gamma-Ca<sub>2</sub>SiO<sub>4</sub>, (100)-oriented surface | band alignment in G0W0 (on r2SCAN's bands) | ionisation energy by G0W0 at the most stable face: 6.57 eV | electron affinity by G0W0 at the most stable face: -0.71 eV
ordered HfGeTe<sub>0.5</sub>Se<sub>0.5</sub> in P4mm, no. 99 | r2SCAN+rVV10 | density: 9.54 g/cm³ | energy above competing phases: 20 meV/atom | cohesive energy: 5.38 eV/atom | states at Fermi level: 0.09 per eV per atom
Ba<sub>3</sub>Zn<sub>2</sub>Sc<sub>2</sub>As<sub>2</sub>O<sub>5</sub> in I4/mmm, no. 139 | HSE | energy of formation: -2.4 eV per atom
YZrSiAsS<sub>2</sub> in P4/nmm, no. 129 | r²SCAN | energy of formation: -1.5 eV per atom
ThNiBN in P4/nmm, no. 129 | r2SCAN+rVV10 | shear modulus: 105 GPa | Young's modulus: 271 GPa
Y<sub>7</sub>TiGeW<sub>7</sub>O<sub>32</sub> in P1, no. 1 | r2SCAN+U | shear modulus: 65 GPa | Young's modulus: 171 GPa
ZnCN<sub>2</sub> in P4<sub>1</sub>22, no. 91 | r²SCAN | density: 3.45 g/cm³ | energy above competing phases: 43 meV/atom | cohesive energy: 4.76 eV/atom
YMn2B2C in I4/mmm, elements: metals | r²SCAN | energy of the cheapest swap of two unlike atoms: 2.77 eV
CrB-type VB, single aluminum impurity atom | r²SCAN | heat of solution of Al on V's site: 0.83 eV | heat of solution of Al on V's site at saturation: 0.88 eV | change of volume by one atom of Al on V's site: 0.9 Å³ | binding energy of Al on V's site with a vacancy: 0.48 eV
IrSbS in Pca2<sub>1</sub>, no. 29 | HSE | calculated least direct gap: 2.32 eV | calculated band gap with spin-orbit coupling: 1.76 eV
NaCaCuSi in Pmmn, no. 59 | r²SCAN | density: 3.12 g/cm³ | cohesive energy: 3.07 eV/atom | states at Fermi level: 0.186 per eV per atom
Cs2Li3WAs3Se in Pc, (012) surface | r²SCAN | surface energy: 0.4 J/m²
OsTeS in P2<sub>1</sub>3, no. 198, neutral Te monovacancy, at the Te-rich extreme | r2SCAN+rVV10 | defect formation energy: 4.7 eV
La<sub>8</sub>O<sub>8</sub>NS<sub>2</sub>F in P2/m, no. 10, (11-2)-oriented surface | r²SCAN | semilocal ionisation energy: 4.02 eV | semilocal electron affinity: 1.57 eV
BaTa2O6 in Cmcm | DD-r2SCANH with spin-orbit coupling | calculated band gap: 5.3 eV [expt.: BaTa2O6 (orthorhombic): band gap 4.1 eV]
Pb<sub>2</sub>Ge(SeO<sub>3</sub>)<sub>4</sub> in P2<sub>1</sub>/c, no. 14 | r²SCAN | energy of formation: -1.1 eV per atom
SrLaAlVO6 in I-4m2 | r2SCAN+U | energy above competing phases: 23 meV/atom
Co<sub>6</sub>Pt<sub>18</sub>BP<sub>3</sub> in P4/mmm, no. 123 | r²SCAN | bulk modulus: 231 GPa
MgZrO<sub>3</sub> in R-3, no. 148 | r²SCAN | density: 4.68 g/cm³ | energy above competing phases: 70 meV/atom | cohesive energy: 6.55 eV/atom
Hf<sub>2</sub>NbC<sub>3</sub> in P6<sub>3</sub>mc, no. 186 | r²SCAN | energy of formation: -0.9 eV per atom
RbSr6N12 in I4/mmm | r2SCAN+rVV10 | density: 3.97 g/cm³ | energy above competing phases: 42 meV/atom | cohesive energy: 4.34 eV/atom | states at Fermi level: 0.22 per eV per atom
B20 RuGe in P2<sub>1</sub>3, no. 198 | r²SCAN | density: 10.09 g/cm³ | energy above competing phases: 7 meV/atom | cohesive energy: 5.35 eV/atom
MgGaSiN<sub>3</sub> in P2<sub>1</sub>, no. 4 | r²SCAN | mean electron mass: 0.31 electron masses
KO3Ti2 in P-3m1 | GGA-PBEsol | net moment: 0.0 μB per atom
Sr<sub>29</sub>La<sub>2</sub>O<sub>32</sub> in C2/m, no. 12 | r²SCAN | density: 5.03 g/cm³ | energy above competing phases: 20 meV/atom | cohesive energy: 5.41 eV/atom
Bi<sub>2</sub>SiO<sub>5</sub> in Cmc2<sub>1</sub>, no. 36 | r2SCAN+rVV10 | bulk modulus: 88 GPa [expt.: Bi2SiO5 (monoclinic ferroelectric, Cc): bulk modulus 69 GPa (300 K, high-pressure synchrotron powder XRD)]
CdInBr<sub>3</sub> in Cmcm, no. 63 | HSE | calculated least direct gap: 3.35 eV | calculated band gap with spin-orbit coupling: 3.16 eV
NaNbN<sub>2</sub> in P2/c, no. 13 | HSE | calculated band gap: 2.2 eV
VSi<sub>2</sub>O<sub>6</sub> in C2, no. 5 | r2SCAN+U | volume: 14 Å³ per atom
La<sub>3</sub>Lu<sub>2</sub>Al<sub>3</sub>O<sub>12</sub> in Ia-3d, no. 230, (211)-oriented surface | r²SCAN | surface energy: 1.7 J/m²
PdSc2Te2 in I4/mmm | r2SCAN+rVV10 | largest atomic moment: 0.15 μB | magnetisation: 0.00 T | size of the spin polarisation at Fermi level: 0.00 % | lead of parallel spins over the best other order: -5.1 meV per magnetic atom
TiP-type HfAs in P6<sub>3</sub>/mmc, no. 194 | r²SCAN | density: 10.65 g/cm³ | cohesive energy: 5.77 eV/atom | states at Fermi level: 0.29 per eV per atom